DFT results

[DFT (PBEsol)] B1 Ga1 In2 P3 Sb1 [Amm2, no. 38]: V/N = 22.0 Å³ per atom
[BEEF-vdW] As1 Ge1 La2 Pd2 [P-6m2, no. 187], pressurized to 2 GPa: V/N = 22.7 Å³ per atom
[DFT (r2SCAN)] Ag5 Au1 O4 [C2/m, no. 12]: V/N = 16.5 Å³ per atom
[DFT (r2SCAN)] BaCa2La [P4/mmm]: V/N = 46.6 Å³ per atom
[PET-OMat-S (machine-learned potential)] Au2 Hg1 Si1 Te4 [I-42m, no. 121]: V/N = 32.0 Å³ per atom
[vdW-DF3-opt2] CsRbH2Br4 [I422]: V/N = 31.6 Å³ per atom
[DFT (r2SCAN)] CdPbSSe [P-6m2]: V/N = 24.9 Å³ per atom
[DFT (PBEsol)] Al1 Ga1 N2 [Pmc21, no. 26], (001) biaxial strain, ε = -3%: V/N = 10.4 Å³ per atom
[DFT (r2SCAN)] Bi1 P1 Si1 Zn1 [I212121, no. 24]: V/N = 24.1 Å³ per atom
[DFT (PBEsol)] As1 Sb3 Si2 Zn2 [C2, no. 5]: V/N = 25.5 Å³ per atom
[DFT (PBEsol)] Cs2AgAuTe2 [P-6m2], +1% uniaxial strain along [0001]: V/N = 36.0 Å³ per atom
[hybrid DFT (HSE06)] MgSnTe2 [R-3m]: V/N = 29.2 Å³ per atom
[r²SCAN+SOC] Al1 Be2 Cu1 Te4 [I-42m, no. 121], pressurized to 3 GPa: V/N = 23.9 Å³ per atom
[DFT (r2SCAN)] Al2 Ba1 Se6 Si1 [P1, no. 1], (010) biaxial strain, ε = +2.4%: V/N = 27.8 Å³ per atom
[hybrid DFT (HSE06)] La1 Pt2 Y1 [Amm2, no. 38], (001) biaxial strain, ε = +1.6%: V/N = 24.1 Å³ per atom
[PET-OMAD-S (machine-learned potential)] wurtzite GaAs: V/N = 22.7 Å³ per atom; vs lab value: GaAs (F-43m): volume 22.59 Å³/atom (diffraction)